Simulation summary

| Formula | Symmetry | Theory | Result | experiment |
|---|---|---|---|---|
| SrBi2Ta2O9 | I4/mmm | G₀W₀@r2SCAN (with r2SCAN's spin-orbit coupling added) | calculated spin-orbit-corrected G0W0 minimum direct gap 3.67 eV; calculated minimum direct gap minus fundamental gap from G0W0 with spin-orbit coupling 0.48 eV | - |
| Ag2ZnSiO4 | I-4, No. 82 | r2SCAN meta-GGA | V/N 12.9 Å³/atom | Ag2ZnSiO4 (Pc): volume 12.98 Å³/atom (diffraction) |
| NiCoO2 | P2_1/m, No. 11 | r2SCAN meta-GGA | bulk modulus B0 197 GPa | - |
| NaLiC12 | P-6m2 | r2SCAN meta-GGA | shear modulus μ 111 GPa; Young's modulus of elasticity 266 GPa | - |